DFT results

BaS (space group P63/mmc) was studied in r2SCAN+rVV10, where its calculated least direct gap equals 2.50 eV. In the lab, BaS (NaCl type, Fm-3m) shows a smallest direct gap of 3.94 eV (single crystal, 2 K, direct gap at X point).
LiSrGaN2 (space group C2/m) was studied in HSE06, where its calculated least direct gap equals 3.17 eV and its calculated band gap with spin-orbit coupling equals 3.17 eV.
Ag2NiF8 (space group P21/c) was studied in HSE06, where its calculated least direct gap equals 2.30 eV.
C14H8O4 (space group P21/c) was studied in HSE06, where its calculated least direct gap equals 2.49 eV and its calculated band gap with spin-orbit coupling equals 2.43 eV.
Within r2SCAN, LaThTaN4 (space group I4mm) is found to have a calculated least direct gap of 0.57 eV and a calculated band gap with spin-orbit coupling of 0.44 eV.
CsKTi2Br8 (space group P-1) was studied in HSE06, where its calculated least direct gap equals 2.42 eV.
weberite-type La3TaO7 (space group Cmcm) was studied in GW (G0W0@r2SCAN), where its calculated least direct gap equals 5.97 eV, its quasiparticle weight at valence top equals 0.76, its quasiparticle weight at conduction bottom equals 0.80, its calculated band gap with spin-orbit coupling equals 5.67 eV and its calculated least direct gap with spin-orbit coupling equals 5.88 eV. Measurements on La3TaO7 (Cmcm) find a band gap of 4.6 eV (orthorhombic weberite).
Within HSE06, Y(SeO3)2 (space group P21/c) is found to have a calculated least direct gap of 1.48 eV.
LiCaMoF6 (space group P42nm) was studied in r2SCAN+U, where its calculated least direct gap equals 4.97 eV.
Within HSE06, BaBe2Si2O7 (space group Pnma) is found to have a calculated least direct gap of 7.61 eV and a calculated band gap with spin-orbit coupling of 7.60 eV.
Within r2SCAN+U, CaMn2O6 (space group C2/m) is found to have a calculated least direct gap of 0.58 eV.
Within GW (G0W0@r2SCAN), Hf2ZrS6 (space group C2/m) is found to have a calculated least direct gap of 2.14 eV, a quasiparticle weight at valence top of 0.76, a quasiparticle weight at conduction bottom of 0.77, a calculated band gap with spin-orbit coupling of 2.01 eV and a calculated least direct gap with spin-orbit coupling of 2.13 eV.
Within HSE06, LaNbVO6 (space group C2) is found to have a calculated least direct gap of 3.07 eV.
Li4NpO5 (space group I4/m) was studied in HSE06, where its calculated least direct gap equals 4.14 eV.
KBa2ReN4 (space group P21) was studied in HSE06, where its calculated least direct gap equals 3.66 eV, its calculated band gap with spin-orbit coupling equals 3.64 eV and its calculated least direct gap with spin-orbit coupling equals 3.66 eV.
Within HSE06, PuWN3 (space group R3c) is found to have a calculated least direct gap of 1.34 eV.
Li3Er2BiS6 (space group C2/m) was studied in HSE06 (remark: 4f levels left out), where its calculated least direct gap equals 3.71 eV.
Within HSE06, C16H15AgN4O3S (space group P-1) is found to have a calculated least direct gap of 3.44 eV and a calculated band gap with spin-orbit coupling of 3.35 eV.
CrTi3S6 (space group R-3) was studied in HSE06, where its calculated least direct gap equals 0.39 eV.
Within HSE06, Ca2NpF8 (space group I4/mmm) is found to have a calculated least direct gap of 4.12 eV.
CsTlGeTe5 (space group I4/mcm) was studied in r2SCAN+rVV10, where its calculated least direct gap equals 0.20 eV and its calculated band gap with spin-orbit coupling equals 0.11 eV.
Within HSE06, Nd2Mo2O7 (space group I41/a) (remark: 4f levels left out) is found to have a calculated least direct gap of 1.36 eV.
Bi12SnO20 (space group I23) was studied in HSE06, where its calculated least direct gap equals 3.97 eV, its calculated band gap with spin-orbit coupling equals 3.22 eV and its calculated least direct gap with spin-orbit coupling equals 3.45 eV. Experimentally, Bi12SnO20 (I23) has a band gap of 2.86 eV (powder, 295 K, diffuse reflectance).
CsCoRhSe3 (space group P21/m) was studied in HSE06, where its calculated least direct gap equals 1.96 eV.
K2PtBr4 (space group P4/mmm) was studied in HSE06, where its calculated least direct gap equals 2.79 eV, its calculated band gap with spin-orbit coupling equals 2.53 eV and its calculated least direct gap with spin-orbit coupling equals 2.53 eV.
Within HSE06, RbSbB2O6 (space group Cc) is found to have a calculated least direct gap of 5.14 eV, a calculated band gap with spin-orbit coupling of 4.87 eV and a calculated least direct gap with spin-orbit coupling of 5.14 eV.
C18H17FO4 (space group P-1) was studied in r2SCAN+rVV10, where its calculated least direct gap equals 1.88 eV.
Na2CeYSe4 (space group P2/m) was studied in HSE06, where its calculated least direct gap equals 2.76 eV.
C16H2Br2F10N4 (space group P-1) was studied in HSE06, where its calculated least direct gap equals 2.78 eV and its calculated band gap with spin-orbit coupling equals 2.74 eV.
YAcBi2O6 (space group R3) was studied in HSE06, where its calculated least direct gap equals 4.34 eV, its calculated band gap with spin-orbit coupling equals 3.72 eV and its calculated least direct gap with spin-orbit coupling equals 3.79 eV.
CsBaSb (space group P4/nmm) was studied in HSE06, where its calculated least direct gap equals 1.68 eV, its calculated band gap with spin-orbit coupling equals 1.55 eV and its calculated least direct gap with spin-orbit coupling equals 1.55 eV.
modified pyrochlore RbFe2F6 was studied in HSE06, where its calculated least direct gap equals 1.49 eV.